Simulation summary

* Si₂O₇B₂ (space group Cm, monoclinic): r²SCAN formation enthalpy -2.8 eV per atom
* GaCo₂Y₆ (space group Immm, orthorhombic): r²SCAN formation enthalpy -0.2 eV per atom
* V₄MnO₅ (space group C2/m, monoclinic): r2SCAN+U formation enthalpy -2.1 eV per atom
* TcWNa₂O₆ (space group P2₁/m, monoclinic): r2SCAN+rVV10 formation enthalpy -2.2 eV per atom
* Na2TiTeO6 (space group P-31c): r²SCAN formation enthalpy -2.1 eV per atom
* Pd₂SmO₄ (space group I4₁/a, tetragonal): PBE formation enthalpy -1.6 eV per atom
* NaMgF3 (space group R3c): r2SCAN+U formation enthalpy -3.5 eV per atom; vs experiment: NaMgF3 (Pnma): formation enthalpy = -1702 kJ/mol (powder, 298 K, precipitation calorimetry)
* VRbF₃ (space group Fd3̄m, cubic): r2SCAN+U formation enthalpy -3.0 eV per atom
* GaCa₂As (space group Cmcm, orthorhombic): r²SCAN formation enthalpy -0.9 eV per atom
* ordered GeSe₀.₅S₀.₅ (space group P2₁/m, monoclinic): r2SCAN+rVV10 formation enthalpy -0.2 eV per atom
* Co₂Cs₂O₅ (space group P3̄c1, trigonal): r²SCAN formation enthalpy -1.3 eV per atom
* UIrGa5 (space group P4/mmm): PBE formation enthalpy -0.4 eV per atom
* MoK₂O₄ (space group I4̄2d, tetragonal): r²SCAN formation enthalpy -2.2 eV per atom; vs experiment: MoK2O4 (C2/m): formation enthalpy = -1498.7 kJ/mol (298 K)
* BaGe2 (space group Cmcm): r²SCAN formation enthalpy -0.3 eV per atom
* VRb₂O₃ (space group Cmcm, orthorhombic): r2SCAN+U formation enthalpy -2.3 eV per atom
* Ir₂RhMnO₅F₃ (space group Pmn2₁, orthorhombic): r2SCAN+U formation enthalpy -1.6 eV per atom